{"compound": "B2 PtAl", "space_group": "Pm-3m, No. 221", "method": "LDA", "density of electronic states g(E) within roughly 0.4 eV on either side of the Fermi level [states/eV per atom]": 0.337}
{"compound": "HfSnSeS3", "space_group": "C2/m", "method": "r2SCAN+rVV10", "calculated bandgap energy [eV]": 0.16}
{"compound": "Fe", "space_group": "I4/mmm, No. 139", "system": "neutral O interstitial (O_i), supercell of 32 atoms", "method": "PBE", "largest displacement magnitude among host-lattice atoms [Å]": 0.145}
{"compound": "rhombohedral Sb2Se3", "system": "nanosheet, 2-layer slab", "method": "PBE+D3(BJ)", "electron affinity χ [eV]": 4.88, "measured": "Sb2Se3 (Pnma): electron affinity = 4.15 eV"}
{"compound": "InAlAsSb", "space_group": "R3m, No. 160", "system": "neutral antisite Al on the Sb sublattice (AlSb), supercell of 28 atoms", "method": "r2SCAN", "remark": "doubtful: the moment doesn't fit the electron count, so bands are partly filled on this k-mesh", "calculated energy gap between occupied and unoccupied states [eV]": 0.000}
{"compound": "Ge3SiO8", "space_group": "Cmmm", "system": "neutral O interstitial, 24-atom cell, from the pure elements", "method": "r2SCAN", "remark": "doubtful: it includes the strain energy of another functional's geometry", "formation energy [eV]": 3.52}
{"compound": "(001)-oriented CsBSe3 surface", "space_group": "P2_1/c, No. 14", "system": "11.8 Å thick layer", "method": "PBE0@PBE", "calculated direct gap Eg,dir [eV]": 3.314}
{"compound": "(100)-oriented Y2Pd2Pb surface", "space_group": "P4/mbm, No. 127", "system": "11.6 Å thick layer", "method": "optB88-vdW", "remark": "doubtful: it includes the strain energy of another functional's geometry", "surface formation energy [J m⁻²]": 1.30}
{"compound": "Sc3InN4", "space_group": "Pmmm, No. 47", "system": "Ga replacing In (GaIn), 1 out of 4", "method": "PBEsol", "a [Å]": 3.188, "unit-cell parameter b [Å]": 4.505, "c lattice constant [Å]": 6.332, "mean dopant-site bond length (CN = 6) [Å]": 2.207, "change in average atomic volume [%]": -1.593}
{"compound": "(001)-oriented GeSiO4 surface", "space_group": "P2_1/c, No. 14", "system": "9.4 Å thick layer", "method": "r2SCAN", "valence band maximum below the vacuum level [eV]": 7.56}
{"compound": "LiCa2Ag3", "space_group": "P-3m1, No. 164", "method": "LDA", "E_form [eV per atom]": -0.23}
{"compound": "WMoO6", "space_group": "Pm, No. 6", "method": "r2SCAN", "remark": "doubtful", "average electron effective mass [m0]": 0.86}
{"compound": "GeC3", "space_group": "P-4m2, No. 115", "method": "GFN1-xTB (tight binding)", "elastic constant C44 [GPa]": 230.6}
{"compound": "Cu2ZnHfS4", "space_group": "I-4", "method": "LDA", "calculated largest gap near EF [eV]": 1.307, "calculated energy gap between occupied and unoccupied states [eV]": 1.307}
{"compound": "NbMoS4", "space_group": "P-3m1, No. 164", "system": "As replacing S (AsS) (site 2 of 4), x_As = 12.5%", "method": "SCAN", "density of electronic states g(E) within roughly 0.4 eV on either side of the Fermi level [states/eV per atom]": 0.329}
{"compound": "CdMnSe2", "space_group": "Cm, No. 8", "system": "neutral antisite Mn on the Cd sublattice (MnCd), supercell of 32 atoms", "method": "r2SCAN", "total spin magnetic moment of the cell [μB]": 5, "largest local spin magnetic moment μ_spin [μB]": 4.326}
{"compound": "HfVS4", "system": "nanosheet", "method": "r2SCAN+rVV10", "work function Φ [eV]": 6.18}
{"compound": "(11-20)-oriented MgZnSe2 surface", "space_group": "R3m, No. 160", "system": "6.2 Å thick layer", "method": "HSE06@PBE", "valence band maximum below the vacuum level [eV]": 6.51}
{"compound": "InGaAl3N5", "space_group": "R3m", "method": "LDA", "calculated largest gap near EF [eV]": 1.221, "calculated energy gap between occupied and unoccupied states [eV]": 1.221}
{"compound": "BiInO3", "space_group": "Pnma", "method": "SevenNet-l3i5 (machine-learned potential)", "mean atomic volume [Å^3/atom]": 14.2, "measured": "volume = 13.99 Å³/atom (diffraction)"}
{"compound": "TiCo2InN", "space_group": "P4/mmm", "method": "LDA", "total magnetic moment per atom [μB per atom]": 0.38}
{"compound": "MoSeTe", "space_group": "Pm, No. 6", "system": "Cl replacing Se (ClSe) (site 1 of 4), 1 out of 8", "method": "r2SCAN+D3(BJ)", "density of electronic states g(E) within roughly 0.4 eV on either side of the Fermi level [states/eV per atom]": 0.288}
{"compound": "MgZn3S4", "space_group": "Pmm2, No. 25", "system": "P replacing S (PS) (next to 2 Mg and 2 Zn), 25% P doping, +3% biaxial strain in the (001) plane", "method": "PBE", "calculated energy gap between occupied and unoccupied states [eV]": 0.000}
{"compound": "(100)-oriented In2GaP3 surface", "space_group": "I-4m2, No. 119", "system": "4.0 Å thick layer", "method": "r2SCAN", "valence band maximum below the vacuum level [eV]": 5.55}
{"compound": "galena (PbS)", "system": "(001) surface, 8.8 Å thick layer", "method": "PBE", "calculated direct gap Eg,dir [eV]": 0.993, "measured": "bulk PbS (rocksalt, Fm-3m): smallest direct gap = 0.41 eV (300 K, direct)"}
{"compound": "NaH", "space_group": "Fm-3m", "system": "(001) surface, 16.8 Å film", "method": "PBEsol", "valence band maximum below the vacuum level [eV]": 4.15}
{"compound": "(110)-oriented α-ZnCl2 surface", "system": "7.8 Å thick layer", "method": "HSE06@PBE", "valence band maximum below the vacuum level [eV]": 8.77}
{"compound": "(11-20)-oriented TiHfCN surface", "space_group": "R3m, No. 160", "system": "6.3 Å thick layer", "method": "PBE", "remark": "doubtful: it includes the strain energy of another functional's geometry", "surface formation energy [J m⁻²]": 3.12}
{"compound": "MoVS3Te", "space_group": "P3m1, No. 156", "method": "PBE+D3(BJ)", "density of electronic states g(E) within roughly 0.4 eV on either side of the Fermi level [states/eV per atom]": 0.416, "electron spin polarization in an energy window around EF [%]": -26.04, "largest local spin magnetic moment μ_spin [μB]": 0.569}
{"compound": "ZrSeTe", "space_group": "P3m1, No. 156", "method": "PBE+D3(BJ)", "a [Å]": 3.801, "c lattice constant [Å]": 6.345, "ρ [g cm⁻³]": 6.230, "average nearest-neighbor distance [Å]": 2.750, "avg. interlayer spacing [Å]": 6.345}
{"compound": "HfTiSi2O8", "space_group": "Cmmm, No. 65", "system": "neutral F interstitial (F_i), supercell of 24 atoms", "method": "PBE0", "remark": "doubtful", "calculated largest gap near EF [eV]": 2.498}
{"compound": "(100)-oriented WMoSi4 surface", "space_group": "C2/m, No. 12", "system": "15.7 Å thick layer", "method": "PBE", "density of electronic states g(E) within roughly 0.2 eV on either side of the Fermi level [states/eV per atom]": 0.292}